Simulation summary

Q: What does B3LYP give for B2NP in R3m (ε_biax = +2% in the (0001) plane, all other strains zero)?
A: The theoretical band gap is 2.18 eV.

Task: estimate the HSE06@PBE result for indium sulfide (In2S3) in R-3c.
Answer: theoretical band gap 1.46 eV
In the lab, In2S3 (β, I41/amd) shows a band gap of 2.1 eV (indirect).

Q: What does rev-vdW-DF2 give for Nb4S5Se3 in P3m1 (+1% biaxial strain in the (0001) plane)?
A: The theoretical band gap is 0.00 eV.

Q: What does rev-vdW-DF2 give for ZnSn2GeO4 in Cm (at a pressure of 8 GPa)?
A: The theoretical band gap is 1.15 eV.

Task: estimate the r²SCAN result for Ge7Sn in P3m1.
Answer: theoretical band gap 0.00 eV
Measurements on Ge7Sn (alloy, Fd-3m) find a band gap of 0.44 eV (film, 295 K, micro-photoluminescence peak of the direct band-edge emission).

Task: estimate the HSE result for a two-dimensional structure of Ge4S3Se (lattice parameters set to Sn4S3Se values).
Answer: theoretical band gap 1.90 eV

Q: What does GGA-PBEsol give for YCuSe2 in P2_1/c ((100)-plane biaxial strain: +1.5%)?
A: The theoretical band gap is 0.72 eV.

Q: What does GGA-PBEsol give for rhombohedral Ba2BiSbO6 ((10-10)-plane biaxial strain: -1.6%)?
A: The theoretical band gap is 1.81 eV.